| Formula | Symmetry | Case | lab value | Theory | Remark | Result |
|---|---|---|---|---|---|---|
| hexagonal MnGeN2 | P6_3/mmc, #194 | - | MnGeN2 (Pna21): band gap = 2.5 eV (powder, diffuse reflectance) | DFT-HSE06 | - | calculated energy band gap 0.00 eV |
| Re2VS4Te2 | P3m1 | - | - | rev-vdW-DF2 | - | electronic density of states near the Fermi level (within about 0.2 eV) 0.778 states/eV per atom; spin polarization near EF -11.07 %; largest local magnetic moment (spin contribution) 0.671 μB |
| cubic antiperovskite Ca3GeO | Pm-3m | - | Ca3GeO (Imma): optical gap = 0.8 eV (from a Tauc plot for a direct gap, at room temperature, by diffuse reflectance, on a pressed powder) | AM05 | - | calculated energy band gap 0.00 eV |
| MoSi4C5 | R3m | - | - | EV93 | - | electronic density of states near the Fermi level (within about 0.2 eV) 0.136 states/eV per atom |
| tetragonal MnPd2PtNi4 intermetallic | P4/mmm, #123 | - | - | vdW-DF2 | - | electronic density of states near the Fermi level (within about 0.2 eV) 1.377 states/eV per atom; spin polarization near EF -44.48 %; largest local magnetic moment (spin contribution) 3.449 μB |
| monoclinic ordered Si0.75Ge0.25C | Cm, #8 | Cm ordered phase, 38% dissimilar pairs | - | GFN1-xTB (tight binding) | - | calculated energy band gap 2.54 eV |
| AsOF | P21 | +0.5% biaxial strain in the (010) plane | - | HSE12 | - | calculated minimum direct band gap 6.061 eV |
| Pb2BiI | R-3m | - | - | CAM-B3LYP | doubtful: it relaxed to a cell whose proportions differ from the given one's by over 8% | calculated minimum direct band gap 1.230 eV |
| monoclinic strontium scandium oxide SrSc2O4 | C2/m, #12 | - | - | DFT-r2SCAN | doubtful | hole eff. mass (directional harmonic avg.) 3.094 m_0 |
| orthorhombic In4GaB2P7 | Imm2, #44 | - | - | SCAN | - | calculated minimum direct band gap 0.493 eV |
| PbMnZnF6 | P312 | - | - | MACE-MPA-0 (machine-learned potential) | - | elastic modulus C44 33.55 GPa; polycrystalline Poisson's ratio ν (Hill average) 0.328; polycrystalline longitudinal elastic wave velocity vl 4.429 km/s; polycrystalline transverse sound velocity 2.241 km/s; θD from elastic constants 297.3 K |
| SrBiO3 | P21/c | +1.5% biaxial strain in the (010) plane | - | M06-HF | - | absorption edge at α = 10 μm⁻¹ 7.586 eV; spectral reflectance at 589 nm 9.612 %; refractive index n (λ = 589 nm) 1.899; imaginary refractive index (589 nm) 0.000; refractive index n (λ = 193 nm) 2.252; imaginary refractive index (193 nm) 0.000 |
| rhombohedral W2Mn3Co intermetallic | R-3m, #166 | - | - | DFT-r2SCAN | - | volume per atom 12.0 A^3/atom |
| orthorhombic CsPbBr3 | - | uniaxial strain ε = -2.4% along [010] | unstrained CsPbBr3 (Pnma): volume = 39.83 Å³/atom (diffraction) | MACE-MPA-0 (machine-learned potential) | - | volume per atom 40.6 A^3/atom |
| monoclinic C4H21NO6 | P2_1/m, #11 | under an applied pressure of 2 GPa | C4H21NO6 (P21/m) at ambient pressure: volume = 8.27 Å³/atom (100 K, diffraction) | r2SCAN+D3(BJ) | - | volume per atom 6.9 A^3/atom |
| Kr | Fm-3m | - | - | DFT (LDA) | doubtful: it includes the strain energy of another functional's geometry | structural energy difference ΔE relative to the hcp phase -4.14 meV per atom |
| trigonal CsCaSbCl6 | P312, #149 | +0.5% (0001) biaxial strain | - | DFT-PBEsol | - | volume per atom 35.6 A^3/atom |
| trigonal Ca2Ni3CuSnSi | P3m1, #156 | - | - | r2SCAN+rVV10 | - | ΔHf -0.34 eV per atom |
| trigonal molybdenum chromium tantalum nitride Mo2CrTaN4 | P-3m1, #164 | - | - | BLYP | - | electronic density of states near the Fermi level (within about 0.2 eV) 0.514 states/eV per atom |
| orthorhombic AlSF | Amm2, #38 | - | - | SevenNet-l3i5+D3(BJ) (machine-learned potential) | - | ΔHf -1.78 eV per atom |
| monoclinic ordered Ga0.25Al0.75N | C2/m, #12 | - | - | DFT-PBEsol | doubtful | hole eff. mass (directional harmonic avg.) 0.807 m_0 |
| rhombohedral ordered Cd0.6Mg0.4S0.2Se0.8 | R3m, #160 | - | - | MACE-MPA-0 (machine-learned potential) | - | softest optical mode frequency at q = 0 (negative if unstable) 25.40 cm⁻¹ |
| InCoF6 | R-3 | - | - | DFT-r2SCAN | - | calculated energy band gap 0.00 eV |
| cubic magnesium cadmium germanide MgCdGe | F-43m, #216 | uniaxial strain ε = +0.75% along [111] | - | HISS | doubtful: the result may have an error that comes from the set-up or the analysis | strain energy per atom 0.600 meV per atom; uniaxial stress (+ tensile, − compressive) 1.108 GPa |